Hf4AlSnN2 [P-6m2] / DFT-r2SCAN / cell volume per atom: 16.1 Å³/atom
Ru₆NiV₅ [Immm] / DFT-r2SCAN / cell volume per atom: 13.2 Å³/atom
MnCaNaBr₅ [C2/c] / r2SCAN+U+rVV10 / cell volume per atom: 32.0 Å³/atom
Pb3Cr2(PO4)4 [P21/c] / r2SCAN+U / cell volume per atom: 13.4 Å³/atom [expt.: volume 13.24 Å³/atom (293 K, diffraction)]
Na2CrSe3 [C2/m] / DFT-r2SCAN / cell volume per atom: 21.9 Å³/atom
SrBa₂GeO [P4/mmm] / r2SCAN+rVV10 / cell volume per atom: 28.9 Å³/atom
In₂Pd₉Zr [P4/mmm] / DFT-r2SCAN / cell volume per atom: 16.0 Å³/atom
Y3CrPd12 [P4/mmm] / DFT-r2SCAN / cell volume per atom: 16.6 Å³/atom
Ga₂MgSr₅ [I4/mcm] / DFT-r2SCAN / cell volume per atom: 38.5 Å³/atom
MgCu₂O₄ [Pbcm] / DFT-r2SCAN / cell volume per atom: 9.7 Å³/atom
C₁₄H₁₂BNO₈ [P1̄] / r2SCAN+rVV10 / cell volume per atom: 9.4 Å³/atom
Ni₃Co [Pmmm] / DFT-r2SCAN / cell volume per atom: 10.6 Å³/atom
Nb₂Ti [I4/mmm] / DFT-r2SCAN / cell volume per atom: 17.7 Å³/atom
CoCuYBaO₅ [P4/nmm] / r2SCAN+U / cell volume per atom: 12.6 Å³/atom
Fe2RhO [P3m1] / DFT-r2SCAN / cell volume per atom: 12.2 Å³/atom
caesium difluorophosphate [Pnma] / DFT-r2SCAN / cell volume per atom: 19.1 Å³/atom [expt.: volume 19.26 Å³/atom (diffraction)]